Simulation summary

With PET-MAD-S 1.6 (machine-learned potential), we obtain for Hf$_2$Rh (I4/mcm) (remark: without LO-TO splitting) a top zone-centre optical mode of 222 cm-1.

Calculations on Pt$_3$In$_2$ (P6$_3$/mmc) (-2.25% uniaxial strain parallel to [0001]) with DFT (PBEsol) yield a DOS near E$_F$ (about ±0.4 eV) of 0.201 states/eV per atom, an E$_{strain}$ of 6.297 meV per atom and a longitudinal stress in uniaxial tension (+) or compression (−) of -4.896 GPa.

With PET-MAD-S 1.6 (machine-learned potential), we obtain for Ba$_2$Hf$_2$P$_3$F$_3$ (P$\bar{6}$m2) a min. optical phonon freq. at Γ (imag. as negative) of 16.77 cm-1.

With DFT-LDA, we obtain for Ag$_2$CoSn (P4/nmm) (+2.4% shear deformation between [001] and [110]) a DOS near E$_F$ (about ±0.2 eV) of 0.472 states/eV per atom, an E$_{strain}$ of 1.003 meV per atom and a shear stress τ of 0.918 GPa.

Calculations on a sheet of PbZrBr6 (+3% biaxial strain in its plane) with DFT-LDA yield an EA of 4.4 eV.

Calculations on TaMnRuAl (F$\bar{4}$3m) (-1.5% (001) biaxial strain) with DFT (PBE) yield a total magnetic moment per atom of 0.2 μ_B/atom.

Calculations on CoCu (Cmmm) (at p = 5 GPa) with MACE-MPA-0 (machine-learned potential) yield an atomic volume of 11 Å^3/atom.

With HSE06@PBE, we obtain for Cd$_6$S$_3$Se$_2$Te (Cm) (uniaxial [100] strain of +1%, laterally clamped) a calculated E$_g$ of 1.2 eV.

Calculations on Mg14SnSb (Amm2) (-2.4% biaxial strain in the (001) plane) with DFT (PBEsol) yield a maximum first-shell Sn–neighbour separation r$_{max}$ of 3.318 Å and an ε$_{zz}$ (z normal to the (001) plane) of 1.686 %.

Calculations on cubic perovskite LaScO$_3$ with DFT (PBEsol) yield a ρ of 5.888 g cm⁻³, a ⟨d$_{NN}$⟩ of 2.181 Å, an a of 4.029 Å and a minimum pair distance r$_{min}$ around Sc sites of 2.014 Å. In experiments on LaScO3 (perovskite, Pnma), the density is 5.786 g/cm³ (from unit-cell volume).

With PET-OMAD-S (machine-learned potential), we obtain for Sc$_3$GaN$_4$ (Pm$\bar{3}$m) a longitudinal wave velocity of the polycrystalline aggregate of 8.910 km/s, a transverse acoustic velocity v$_T$ in polycrystalline form of 5.510 km/s and a Debye temperature from elastic constants of 818.5 K.

With DFT (PBE), we obtain for ScCrGe$_2$ (Cmcm) a DOS near E$_F$ (about ±0.2 eV) of 0.772 states/eV per atom, a spin polarization near the Fermi level of -7.68 % and a largest atomic spin magnetic moment of 1.737 μ_B.

With r2SCAN meta-GGA, we obtain for CdHgZn$_2$Se$_4$ (P3m1) (P3m1 ordering, 10% unlike pairs) (remark: doubtful: it includes the strain energy of another functional's geometry) an E$_{form}$ of -0.6 eV per atom.

Calculations on ScAlO$_3$ (C2/m) with DFT (PBE) (remark: doubtful) yield an electron band mass of 1.44 m_e.

With DFT (PBEsol), we obtain for CaHBr (P6$_3$/mmc) a calculated E$_g$ of 3.1 eV.

Calculations on cubic perovskite SrNbO$_3$ with DFT (PBE) yield a ρ of 5.688 g cm⁻³, a ⟨d$_{NN}$⟩ of 2.196 Å, an a of 4.056 Å and a ⟨d⟩ from the Nb site to its 6 NNs of 2.028 Å. Experiment gives it a = 4.02 Å (cubic perovskite).

With PET-OMAD-S (machine-learned potential), we obtain for Ta$_3$Al$_2$C$_3$Si$_2$ (R3m) (remark: without LO-TO splitting) a top zone-centre optical mode of 698 cm-1.

With optB88-vdW, we obtain for rocksalt CaS (Fm$\bar{3}$m) (+0.75% (001) biaxial strain) (remark: doubtful) an electron band mass of 0.43 m_e.

With DFT (PBE), we obtain for In5PAs2Sb2 (R3m) (at 0.5 GPa) a volume change of -1.087 %.

Calculations on MnNi$_2$Ge$_2$ (Cmcm) with SCAN (remark: doubtful) yield a calculated E$_g$ of 0.0 eV.

Calculations on Pb$_2$HgSTe$_2$ (P3m1) with DFT (PBEsol) yield a calculated E$_g$ of 0.6 eV.

Calculations on TiGeSi (F222) (-3% uniaxial strain parallel to [001]) with DFT (PBE) yield an a of 4.984 Å, a lattice parameter b of 8.496 Å, a unit-cell parameter c of 8.439 Å, a ρ of 5.524 g cm⁻³, a ⟨d$_{NN}$⟩ of 2.549 Å and a shortest bond length from Ti to its first coordination sphere of 2.546 Å.

With DFT (PBE), we obtain for LuScTa$_2$O$_8$ (P2) (+2.25% uniaxial strain parallel to [001]) a maximum first-shell Lu–neighbour separation r$_{max}$ of 2.288 Å and a mean lateral strain ε$_{lat}$ of -0.680 %.

Calculations on Ga$_3$NPAs (P3m1) ((11$\bar{2}$0) plane strained biaxially by +2.4%, remaining dimensions unchanged) with DFT (PBE) yield a DOS near E$_F$ (about ±0.2 eV) of 0.093 states/eV per atom, an E$_{strain}$ of 11.84 meV per atom and an average in-plane stress (tensile positive) of 4.015 GPa.